DFT results

With RPBE, we obtain for Rh(111) with one in four surface atoms substituted by Cu (remark: the added element's arrangement is assumed) a work function of 4.84 eV. Calculations on the (110) surface of TiSi2 (space group Fddd) (outer planes as cut: Ti2/Si2/Si2/Ti2 at depths of 0.0/0.7/1.4/2.1 Å, axes: 4.8 × 8.3 × 8.5 Å) with r²SCAN+rVV10//rev-vdW-DF2 (remark: not checked against measurements) yield a work function of 3.54 eV. In the lab, TiSi2 (Fddd) shows a work function of 3.95 eV. Calculations on the (2 2 -1) surface of NiAl (space group Pm-3m) (unreconstructed, vicinal to (110), lowest-energy edge termination in PBEsol at midway chemical potentials, whose least coordinated atom is Al with 7 neighbours, with 0.5 more Al atoms per period than the crystal and its terraces would have) with r²SCAN+rVV10 on rescaled PBEsol geometries (remark: not checked against measurements) yield a work function of 4.52 eV. Calculations on the (2 -1 1) surface of RuAl (space group Pm-3m) (unreconstructed, vicinal to Al-ended (100), third lowest-energy edge termination in PBEsol at midway chemical potentials, whose least coordinated atom is Ru with 8 neighbours, with 1 fewer Al atom per period than the crystal and its terraces would have) with r²SCAN+rVV10 on rescaled PBEsol geometries (remark: not checked against measurements; run without spin, though a magnetic state lies lower) yield a work function of 4.66 eV. Calculations on the (301) surface plane of tetragonal copper dialuminide (CuAl$_{2}$) (space group I4/mcm) (outer planes as cut: Al/Al/Cu/Al at depths of 0.0/0.1/0.5/0.9 Å, axes: 6.0 × 6.0 × 4.9 Å) with RPBE//rev-vdW-DF2 (remark: not checked against measurements) yield a work function of 4.01 eV. With rev-vdW-DF2, we obtain for the (103) surface of ZrAl3 (space group I4/mmm) (outer planes as cut: Al/Zr/Al/Al at depths of 0.0/0.5/0.8/1.2 Å, axes: 4.0 × 4.0 × 17.3 Å) (remark: not checked against measurements) a work function of 4.36 eV. In experiments on ZrAl3 (phase not stated), the work function is 3.31 eV (1400 K, approximate). Calculations on the (101) surface plane of orthorhombic Rh$_{2}$Si (space group Pnma) (outer planes as cut: Rh/Si/Si/Rh at depths of 0.0/0.2/1.3/1.5 Å, axes: 5.5 × 3.9 × 7.4 Å) with optB88-vdW//rev-vdW-DF2 (remark: not checked against measurements) yield a work function of 4.77 eV. Calculations on the (101) surface plane of orthorhombic dinickel silicide (Ni$_{2}$Si) (space group Pnma) (outer planes as cut: Si/Ni/Ni/Ni at depths of 0.0/0.3/0.6/0.7 Å, axes: 5.0 × 3.7 × 7.0 Å) with r²SCAN+rVV10//rev-vdW-DF2 (remark: not checked against measurements) yield a work function of 5.02 eV. In experiments on Ni2Si (Pnma), the work function is 4.94 eV. With LDA on rescaled PBEsol geometries, we obtain for the (223) surface plane of nickel disilicide (NiSi$_{2}$) (CaF₂ structure, non-reconstructed, cut off-axis from (111), complete Si–Ni–Si sandwich atop each terrace, step-edge termination with the next-to-lowest PBEsol energy midway between the Si-rich and Ni-rich limits, fewest neighbors on Si (5), 1 more Si per edge repeat than bulk and terraces account for) (remark: not checked against measurements) a work function of 4.78 eV. Calculations on Cu(111) covered with two pseudomorphic monolayers of Rh with DFT-PBEsol (remark: the added element's arrangement is assumed) yield a work function of 5.40 eV. Calculations on the (111) surface plane of orthorhombic iridium monosilicide (IrSi) (space group Pnma) (outer planes as cut: Ir/Si2/Ir/Si at depths of 0.0/0.1/0.2/0.5 Å, axes: 5.6 × 3.3 × 6.3 Å) with RPBE//rev-vdW-DF2 (remark: not checked against measurements) yield a work function of 4.73 eV. When IrSi (Pnma) is measured, the work function is 5.08 eV (photoemission in UHV). Calculations on the (30$\bar{3}$1) surface plane of hexagonal ruthenium (Ru) (space group P6$_{3}$/mmc) (unreconstructed stepped surface, (10$\bar{1}$0) terraces with closely spaced top two planes, edge termination second lowest in PBEsol energy, with 6-fold coordinated Ru as its least coordinated atom) with DFT-PBEsol (remark: not checked against measurements) yield a work function of 4.57 eV. Experimentally, Ru (hcp, P63/mmc) has a work function of 4.71 eV (298 K). With rev-vdW-DF2, we obtain for the (201) surface plane of orthorhombic hafnium monosilicide (HfSi) (space group Pnma) (outer planes as cut: HfSi/Hf/Hf/HfSi at depths of 0.0/0.6/0.7/1.3 Å, axes: 6.9 × 3.8 × 5.2 Å) (remark: not checked against measurements) a work function of 4.22 eV. With r²SCAN+rVV10 on rescaled PBEsol geometries, we obtain for the (501) surface plane of cubic molybdenum (Mo) (space group Im$\bar{3}$m) (miscut from (100), without reconstruction) (remark: not checked against measurements) a work function of 3.91 eV. As measured, Mo (bcc, Im-3m) has a work function of 4.3 eV (polycrystal). With RPBE//rev-vdW-DF2, we obtain for the (001) surface plane of orthorhombic scandium monosilicide (ScSi) (space group Cmcm) (axes: 4.0 × 9.9 × 3.7 Å) (remark: not checked against measurements) a work function of 3.57 eV. With DFT-PBEsol, we obtain for decohesion at a (0001) layer of aluminum atoms substituting for cobalt in hexagonal cobalt (Co) (space group P6$_{3}$/mmc) (Γ_Al = 4.78 nm⁻² (1 per 4 primitive 2D cells), cell charge q = 0, cut between atomic planes spaced by 1.98 Å, post-cleavage state with Al on the geometry-optimized surface) a work function (of the face with Al) of 4.88 eV. Calculations on Ta(110) with one in four surface atoms substituted by Ga with r²SCAN+rVV10 (remark: the added element's arrangement is assumed) yield a work function of 4.50 eV. Calculations on the (0001) surface plane of hexagonal palladium silicide (Pd$_{2}$Si) (space group P$\bar{6}$2m) (outer planes as cut: Pd3Si2/Pd3Si/Pd3Si2/Pd3Si at depths of 0.0/1.7/3.5/5.2 Å) with optB88-vdW//rev-vdW-DF2 (remark: not checked against measurements) yield a work function of 4.71 eV. In the lab, Pd2Si (P-62m) shows a work function of 5.1 eV. Calculations on the (3 3 $\bar{2}$)-oriented surface of cubic tungsten (W) (space group Im$\bar{3}$m) (miscut from (110), without reconstruction) with LDA on rescaled PBEsol geometries (remark: not checked against measurements) yield a work function of 4.47 eV. With DFT (r2SCAN), we obtain for the (100) surface plane of cubic ruthenium monosilicide (RuSi) (space group Pm$\bar{3}$m) (slab with a stepped cut, 17.5 Å thick, in-plane periodicity 4.12 Å by 4.12 Å) (remark: r2SCAN probably overstates the clean faces' magnetism) a work function of 4.70 eV. Calculations on the (11-24) surface of Ti (space group P63/mmc) (unreconstructed, vicinal to (0001)) with r²SCAN+rVV10 on rescaled PBEsol geometries (remark: not checked against measurements; run without spin, though a magnetic state lies lower) yield a work function of 3.37 eV. Measurements on Ti (hcp, P63/mmc) find a work function of 4.33 eV. Calculations on the (001) surface plane of monoclinic CuAl (space group C2/m) (outer planes as cut: Al/Cu/Cu/Al2Cu at depths of 0.0/1.2/1.3/2.6 Å, axes: 12.1 × 4.1 × 6.9 Å) with RPBE//rev-vdW-DF2 (remark: not checked against measurements) yield a work function of 4.33 eV. Calculations on the (201) surface of CoSi (space group P213) (outer planes as cut: Co/Co/Co/Si at depths of 0.0/0.4/0.6/0.8 Å) with r²SCAN+rVV10//rev-vdW-DF2 (remark: not checked against measurements) yield a work function of 4.38 eV. As measured, CoSi (P213) has a work function of 4.87 eV (polycrystal). Calculations on the (112) surface plane of cobalt disilicide (CoSi$_{2}$) (CaF2 type, unreconstructed, vicinal of (111), intact Si-Co-Si terrace layer, 3rd lowest-energy edge (PBEsol, midpoint μ), min. CN = 4 at Co, ΔN_Si = −1 per period vs. bulk + terraces) with r²SCAN+rVV10 on rescaled PBEsol geometries (remark: not checked against measurements) yield a work function of 4.54 eV.